Computed values

SrCuTeF [P4/nmm]
functional: DFT (r2SCAN)
lattice parameter a: 4.240 Å
c lattice constant: 9.204 Å
density ρ: 5.976 g cm⁻³
average nearest-neighbor distance: 2.583 Å
minimum first-shell distance around Cu: 2.657 Å
longest Cu bond length in the first coordination shell: 2.998 Å
experimental value: a = 4.247, c = 9.2 Å (diffraction cell quoted from ICSD entry 183708)

AlInGaBAs4 [Pm]
functional: DFT-LDA
remark: without LO-TO splitting
highest optical phonon frequency at Γ: 577 cm^-1

ordered IrGa0.5Al0.5 [P4/mmm]
functional: DFT (r2SCAN)
300 K lattice-scattering resistivity in the basal plane: 7.864 μΩ cm
c-axis resistivity due to electron-phonon scattering at 300 K: 9.198 μΩ cm
electron-phonon mass enhancement parameter λ: 0.174
electronic mean free path ℓ at 300 K: 38.13 nm

Cd2Hg2ZnTe5 [R3m]
functional: DFT (r2SCAN)
remark: without LO-TO splitting
highest optical phonon frequency at Γ: 180 cm^-1

NaAuH2 [R-3m]
functional: PET-MAD-S 1.6 (machine-learned potential)
second-order elastic constant C44: 5.79 GPa
Hill-averaged Poisson ratio: 0.373
longitudinal wave speed cL in a polycrystal: 2.307 km s⁻¹
shear sound speed (polycrystalline): 1.038 km s⁻¹
elastic-constant Debye temperature TD: 144.0 K

ScSbO4 [Cmmm]
functional: DFT-LDA
remark: without LO-TO splitting
highest optical phonon frequency at Γ: 767 cm^-1

PdGa2 [I4/mcm]
functional: PET-MAD-S 1.6 (machine-learned potential)
Voigt–Reuss–Hill shear modulus: 25.04 GPa
VRH Young's modulus: 69.47 GPa
second-order elastic constant C11: 130.1 GPa
second-order elastic constant C12: 105.8 GPa
second-order elastic constant C13: 76.45 GPa
second-order elastic constant C33: 149.7 GPa

Rb2InBiI6 [R3], at p = 1 GPa
functional: DFT (r2SCAN)
volume per atom: 45.1 Å^3/atom